Calculated properties

## CaTi₂Te₅ (P1̄, no. 2)
r2SCAN results
volume: 29.7 Å³/atom

## Co6AlGe (P4/mmm)
r2SCAN results
volume: 11.3 Å³/atom

## YCoMnF₇ (Cc, no. 9)
r2SCAN+U results
volume: 12.4 Å³/atom

## BiNi₂ScO₆ (R3, no. 146)
r2SCAN+U results
volume: 11.4 Å³/atom

## Ag₂ZnSnS₃ (Pm, no. 6)
r2SCAN+rVV10 results
volume: 20.4 Å³/atom

## Mn₃AlAs₃ (I4̄m2, no. 119)
r2SCAN+rVV10 results
volume: 18.6 Å³/atom

## γ-Be₂(BO₃)F
r2SCAN results
volume: 10.1 Å³/atom
experiment: Be2(BO3)F (C2/c): volume = 10.13 Å³/atom (diffraction)

## Ba3SrO3 (R3m)
r2SCAN results
volume: 24.7 Å³/atom

## InGe₃N₃ (Pm, no. 6)
r2SCAN results
volume: 15.6 Å³/atom

## rhombohedral Bi₂Se₃
rev-vdW-DF2 results
volume: 29.1 Å³/atom
experiment: volume = 28.38 Å³/atom (diffraction)

## LaNiInRuO₆ (P2₁/c, no. 14)
r2SCAN+U results
volume: 12.4 Å³/atom

## Ba₃Ni₂O₅ (Cmme, no. 67)
r2SCAN+U results
volume: 17.1 Å³/atom

## RuWO4N (P42/ncm)
r2SCAN+rVV10 results
volume: 11.1 Å³/atom

## Sc₃ZrRu₂CuCd (C2/m, no. 12)
r2SCAN+rVV10 results
volume: 17.8 Å³/atom

## MnFe₃F₁₀ (C2/m, no. 12)
r2SCAN+U results
volume: 13.1 Å³/atom

## PtP₂ (C2/c, no. 15)
r2SCAN+rVV10 results
volume: 16.7 Å³/atom
experiment: PtP2 (Pa-3): volume = 15.40 Å³/atom (diffraction)